Calculated properties

Task: estimate the WC result for YHg₂Ga₂ (space group #139).
Answer: calculated energy band gap 0.00 eV

Task: estimate the MACE-MPA-0 (machine-learned potential) result for CaMnAl₆ (space group #123) (remark: doubtful: it relaxed to a cell whose proportions differ from the given one's by over 8%; without LO-TO splitting).
Answer: highest optical phonon frequency at Γ 371 cm⁻¹

Q: What does GGA-PBEsol give for Li₂HgSiSe₄ (space group #31)?
A: The V/N is 23.8 Å³ per atom.

Q: What does GGA-PBEsol give for V₂TaC₂ (space group #15)?
A: The formation enthalpy is -0.57 eV/atom.

Q: What does HSE give for Al₇N₃As₃Sb (space group #44)?
A: The calculated energy band gap is 0.00 eV.

Task: estimate the HSE result for HfVSi₄C₆ (space group #8).
Answer: largest single-site spin moment (m_max) 1.047 μB

Q: What does r²SCAN give for strontium pyrotantalate (space group #36) (+2% biaxial strain in the (001) plane)?
A: The E_strain is 9.460 meV per atom and the half-trace of the in-plane stress tensor (compression negative) is 5.542 GPa.

Task: estimate the HSE result for Ba₂InBi₅ (space group #107) (-3.6% uniaxial strain along [110]).
Answer: calculated energy band gap 0.00 eV

Q: What does GGA-PBEsol give for Mn₁₆GaGe (space group #12)?
A: The minimum optical phonon frequency ω_min at the Γ point (imaginary modes negative) is 79.00 cm⁻¹.

Task: estimate the r²SCAN result for NbAlN (space group P4/nmm).
Answer: electronic DOS in a window of about ±0.2 eV centered on the Fermi energy 0.367 states/eV per atom

Q: What does PET-OMAD-S (machine-learned potential) give for HfV₂C₂ (space group #44)?
A: The energy relative to the Immm ordering is 152.6 meV per atom.

Task: estimate the rigid-ion Morse (force field) result for TiO2 (space group P63/mmc).
Answer: V/N 23.3 Å³ per atom
When TiO2 (P42/mnm) is measured, the volume is 10.41 Å³/atom (diffraction).

Q: What does MACE-MPA-0 (machine-learned potential) give for Ti2V2C3 (space group R3m)?
A: The minimum optical phonon frequency ω_min at the Γ point (imaginary modes negative) is 105.0 cm⁻¹.

Q: What does GGA-PBEsol give for Ru₆CoSi₇ (space group #123)?
A: The elastic stiffness constant C33 is 514.2 GPa, the elastic stiffness constant C44 is 73.53 GPa, the ν (Hill average) is 0.326, the longitudinal sound velocity v_l (polycrystalline) is 6.974 km s⁻¹, the transverse sound velocity v_t of the polycrystalline aggregate is 3.545 km s⁻¹ and the Debye characteristic temperature from elastic data is 515.7 K.

Q: What does PBEsol+SOC give for PtNi₃Ge₂ (space group #99)?
A: The electronic DOS in a window of about ±0.2 eV centered on the Fermi energy is 0.241 states/eV per atom.

Task: estimate the SCAN result for Mo₂Co₃Si Laves phase (remark: doubtful: it includes the strain energy of another functional's geometry).
Answer: formation enthalpy -0.23 eV/atom

Task: estimate the MACE-MPA-0 (machine-learned potential) result for Sc₄IrCu₃ (space group #123).
Answer: arithmetic mean of the Voigt and Reuss shear moduli 47.25 GPa, modulus of elasticity (Hill average) 121.7 GPa, elastic stiffness constant C11 149.3 GPa, elastic stiffness constant C12 71.47 GPa, elastic stiffness constant C13 67.13 GPa and elastic stiffness constant C33 148.8 GPa

Task: estimate the r²SCAN+D3(BJ) result for HfNbPtS₆ (space group #156) (-1.5% biaxial strain in the (0001) plane).
Answer: lattice parameter a 3.461 Å, unit-cell parameter c 17.14 Å, density 6.154 g/cm³, mean NN distance 2.453 Å, shortest Nb–neighbor distance in the first coordination shell 2.489 Å and longest Nb–X distance (X = first-shell neighbor) 2.490 Å

Task: estimate the PET-OMat-S (machine-learned potential) result for Cs2LiMnI6 (space group P-3m1) (remark: without LO-TO splitting).
Answer: highest optical phonon frequency at Γ 223 cm⁻¹

Q: What does DFT-LDA give for MnPd₁₁ (space group #71) (no spin)?
A: The electronic DOS in a window of about ±0.4 eV centered on the Fermi energy is 1.722 states/eV per atom.

Q: What does r²SCAN give for Cd₄MgSTe₄ (space group #160)?
A: The density is 5.136 g/cm³, the mean NN distance is 2.738 Å, the lattice parameter a is 4.530 Å, the unit-cell parameter c is 55.48 Å and the mean bond length between the Mg site and its 4 nearest neighbours is 2.783 Å.

Q: What does r²SCAN give for Pd₆AuAl₂ (space group #69)?
A: The density is 11.03 g/cm³, the mean NN distance is 2.620 Å, the lattice parameter a is 4.150 Å, the b-axis length is 10.42 Å, the unit-cell parameter c is 12.39 Å and the mean bond length between the Au site and its 12 nearest neighbours is 2.746 Å.

Task: estimate the r²SCAN result for K2NaLiPbO4 (space group Cm).
Answer: formation enthalpy -1.48 eV/atom

Q: What does r²SCAN give for MnP-type palladium monosilicide (space group #62)?
A: The lattice parameter a is 5.575 Å, the b-axis length is 3.464 Å, the unit-cell parameter c is 6.128 Å, the density is 7.548 g/cm³, the mean NN distance is 2.437 Å and the shortest Pd–neighbor distance in the first coordination shell is 2.437 Å.
When it is measured, a = 5.617, b = 3.391, c = 6.153 Å (diffraction, on the paper's own axes) and the density is 7.69 g/cm³.